DFT results

Compound; Space group; System; experiment; Functional; Remark; Result
Ba2LiO6Os; No. 225; compare: elements; volume = 13.31 Å³/atom (diffraction); DFT (PBE); -; "volume in PBE 13.58 Å³ per atom; formation energy in PBE -2.063 eV per atom; largest moment on an atom in PBE 0.26 μB"
CsTaTe3; P63/mmc; compare: unasked; -; DFT (PBE); -; "volume in PBE 38.13 Å³ per atom; formation energy in PBE -0.607 eV per atom"
NiSb4Tb2; No. 115; compare: elements; -; DFT (PBE); 4f levels left out; "volume in PBE 25.23 Å³ per atom; formation energy in PBE -0.751 eV per atom"
CaFe2O4; Fd-3m; compare: mixture; CaFe2O4 (Pnma): formation enthalpy = -363.37 kcal/mol (298 K); DFT (PBE); -; "volume in PBE 12.31 Å³ per atom; formation energy in PBE -1.665 eV per atom; largest moment on an atom in PBE 3.62 μB"